DFT results

According to r2SCAN+D3(BJ), a neutral N monovacancy (V_N) (next to 4 Ge) in Ge5SiN8 (R-3m, #166) (28-atom simulation cell) has a calculated largest Eg near the Fermi energy of 0.908 eV and a calculated energy gap between occupied and unoccupied states of 0.000 eV. At the PBE level, a sheet of Sb4S3Te3 shows an electron affinity χ of 4.7 eV. According to LDA, NaLiTaNbO6 (R3, #146) has a mh* (harmonic average over directions) of 2.250 m0 and an excess enthalpy over a mechanical mixture of R3 NaLiTa2O6 and R3 NaLiNb2O6 of 1.639 meV atom⁻¹. According to PBE, low quartz (silica) has a volume per atom of 13 A^3/atom. In the lab, it shows a volume of 12.58 Å³/atom (diffraction).